Computed values

Formula, Space group, System, Functional, Remark, Result, experimental value
TiWO5, I4mm, -, PBE, without LO-TO splitting, highest-frequency Γ mode without LO–TO splitting 999 1/cm, -
ordered Mg0.75Hg0.25F2, Pmmm, -, PBEsol, -, volumetric mass density 4.691 g/cm³; average nearest-neighbor distance 2.017 Å; unit-cell edge length a 3.154 Å; b 6.863 Å; cell parameter along the c axis 6.958 Å; average of the 6 shortest interatomic distances from the Hg site 2.239 Å, -
HfSnS4, -, nanosheet, LDA, -, electron affinity χ 6.61 eV, -
ZrNb5N6, Cmmm, -, PBE, -, formation energy per atom -1.12 eV per atom, -
LuInGa2O6, P-3m1, -, PET-OMat-S (machine-learned potential), without LO-TO splitting, highest-frequency Γ mode without LO–TO splitting 660 1/cm, -
ordered W0.75Mo0.25Si2, C2/m, +3% biaxial strain in the (001) plane, PBEsol, -, "average DOS within approximately ±0.4 eV of the Fermi level 0.141 states/eV per atom; strain energy 36.99 meV atom⁻¹; average in-plane normal stress (+ tensile, − compressive) 13.98 GPa", -
GeSe, -, "sheet, -3% biaxial strain in its plane", HSE06, -, electron affinity χ 3.12 eV, -
TaNbMo2Co12, P-6m2, +1% biaxial strain in the (0001) plane, PBE, -, magnetization M 0.26 μB per atom, -
TiInN2, P4/mmm, -, LDA, -, incompressibility 233 GPa, -
ordered HfSn0.5Si0.5O4, I-4m2, +3% biaxial strain in the (001) plane, LDA, -, unit-cell edge length a 6.830 Å; cell parameter along the c axis 6.210 Å; volumetric mass density 7.242 g/cm³; average nearest-neighbor distance 1.842 Å; distance from hafnium to the closest atom in its first coordination shell 2.091 Å; first-shell Hf bond distance (max.) 2.234 Å, -
ordered In0.5Ga0.5Te, I222, -1% biaxial strain in the (100) plane, TASK, -, calculated minimum direct band gap 0.517 eV, -
CuAl3, P4/mmm, -, PBE, -, average DOS within approximately ±0.2 eV of the Fermi level 0.342 states/eV per atom; mean magnitude of the group velocity on the Fermi surface 9.930 10⁵ m/s, -
zinc-blende GaP, F-43m, -, PBE+D3, -, volume 20.9 Å3/atom, volume = 20.24 Å³/atom (diffraction)
PbCdSSe, P3m1, -, mBJ, -, calculated band-gap energy 1.93 eV, -
BiSbSeTe2, -, "nanosheet, +1.5% biaxial strain in its plane", PET-OMat-S (machine-learned potential), -, strain energy 2.986 meV atom⁻¹; mean normal membrane stress (tension positive) 0.968 N/m, -
GeO2, P3121, at 6 GPa, rigid-ion Morse (force field), -, ΔH relative to P6222 -81.63 meV atom⁻¹, -
HfPtS4, P2/m, "+2.4% biaxial strain in the (100) plane, other dimensions held", HSE06, -, calculated minimum direct band gap 1.921 eV, -
ordered TlTa0.5Nb0.5O3, P4/mmm, +3% uniaxial strain along [110], PBEsol, -, mean ε_trans -0.850 %, -
Ta3CrN4, C2/m, at 10 GPa, SevenNet-l3i5 (machine-learned potential), -, volume 10.1 Å3/atom, -
Nb2O5, Pmm2, +4.5% biaxial strain in the (001) plane, LDA, -, average electron effective mass 0.53 m_0, "Nb2O5 (α): electron mass = 4 m_e (oxygen-deficient, n-type, Seebeck effect)"
fcc Pd, -, at 7.5 GPa, PBEsol, -, unit-cell edge length a 3.830 Å; volumetric mass density 12.58 g/cm³; average nearest-neighbor distance 2.708 Å; distance from palladium to the closest atom in its first coordination shell 2.708 Å; first-shell Pd bond distance (max.) 2.708 Å; volume change -3.299 %, "Pd (Fm-3m) at ambient pressure: a = 3.891 Å, density = 12.02 g/cm³ (at STP)"
Bi2SeTe2, -, nanosheet, WC, doubtful, electron affinity χ 4.89 eV, -
3R β-In2Se3, -, -, PBE+D4, doubtful, average DOS within approximately ±0.2 eV of the Fermi level 0.102 states/eV per atom, -
Nb4C3, R-3m, -1.5% uniaxial strain along [11-20], PBEsol, "doubtful: the cells may differ in a second way, such as a distortion that only some of them made, so their differences needn't come from the stated change", average DOS within approximately ±0.2 eV of the Fermi level 0.337 states/eV per atom; strain energy 1.916 meV atom⁻¹; stress along the uniaxial loading direction (positive for tension) -5.678 GPa, -
Ga4PN3, P-43m, -, PBEsol, -, shear modulus (VRH average) 81.56 GPa; Hill-averaged Young's modulus 206.4 GPa; stiffness matrix element C11 217.2 GPa; stiffness matrix element C12 111.2 GPa; stiffness matrix element C44 108.9 GPa, -
ordered RuGe0.5Si0.5, P2_1, -, PBE, -, unit-cell edge length a 4.807 Å; b 4.817 Å; cell parameter along the c axis 4.826 Å; volumetric mass density 9.003 g/cm³; average nearest-neighbor distance 2.428 Å; lattice parameter β (conventional cell) 91.06 degrees, -
KNbO3, R-3, -, HSE06@PBE, -, calculated band-gap energy 6.01 eV, -
ordered WS1.5Se0.5, P-3m1, -, GFN1-xTB (tight binding), -, calculated band-gap energy 1.22 eV, -
CdI2, -, sheet, HSE06, -, electron affinity χ 3.42 eV, -
AuCuO, Cmme, -, HSEsol, -, calculated band-gap energy 1.27 eV, -
YNi2P2, I4/mmm, -, PET-OMat-S (machine-learned potential), -, volume 14.1 Å3/atom, -
K2BaGeO4, I-4, -, PBEsol, -, average electron effective mass 0.44 m_0, -